Simulation summary

According to HSE06, cadmium zinc sulfide (CdZnS2) (P3m1, no. 156) has a calculated band-gap energy of 2.31 eV. At the PBE+D3(BJ) level, BeBrCl (Ima2, no. 46) (under uniaxial strain of +2% in the [001] direction) shows a calculated band-gap energy of 5.77 eV. According to HSE06@PBE, SnGeO4 (C2/m, no. 12) has a calculated band-gap energy of 4.02 eV. According to PBE, W4SeTe7 (P3m1, no. 156) (+2% equibiaxial strain in (0001), other strain components zero) has a calculated band-gap energy of 0.34 eV. According to HSE06@PBE, calcium gallium oxide (CaGa4O7) (C2/c, no. 15) ((001)-plane biaxial strain: +2%) has a calculated band-gap energy of 4.02 eV. At the PBE0 level, lanthanum scandium tantalum oxide (LaScTa2O8) (P2, no. 3) (in the LaYTa2O8 lattice) shows a calculated band-gap energy of 6.10 eV. At the mBJ level, Sc3InN4 (P-43m) (-1% biaxial strain in the (111) plane) shows a calculated band-gap energy of 3.37 eV. According to PBE, scandium indium nitride (ScInN2) (P4/mmm, no. 123) has a calculated band-gap energy of 0.52 eV. According to PBE, yttrium ruthenium phosphide (YRu2P2) (I4/mmm, no. 139) (under uniaxial strain of -2% in the [001] direction) has a calculated band-gap energy of 0.00 eV. At the PBE0@PBE level, zinc-blende ZnSe (F-43m) shows a calculated band-gap energy of 3.10 eV. Experiment gives ZnSe (F-43m) a band gap of 2.8 eV (cubic). According to GW (G₀W₀@PBE), magnesium cadmium zinc oxide (MgCdZn2O4) (Amm2, no. 38) (under uniaxial strain of +2% in the [100] direction) has a calculated band-gap energy of 1.70 eV. At the B3LYP level, InAlSb2 (P-4m2) shows a calculated band-gap energy of 1.64 eV. At the PBEsol level, titanium rhenium selenide (TiReSe4) (P-6m2, no. 187) (under 1.5 GPa pressure) shows a calculated band-gap energy of 0.00 eV. According to GW (G₀W₀@PBE), 4H-SiC (-2.4% equibiaxial strain in (0001), other strain components zero) has a calculated band-gap energy of 2.91 eV. Experimentally, unstrained SiC (4H polytype, P63mc) has a band gap of 3.26 eV. According to HSE06@PBE, TaNbO5 (Pmm2) (-1% uniaxial strain along [001]) has a calculated band-gap energy of 3.83 eV. At the HSE06@PBE level, barium lead hafnium oxide (BaPbHf2O6) (P4/mmm, no. 123) ((001)-plane biaxial strain: -4.5%) shows a calculated band-gap energy of 4.57 eV.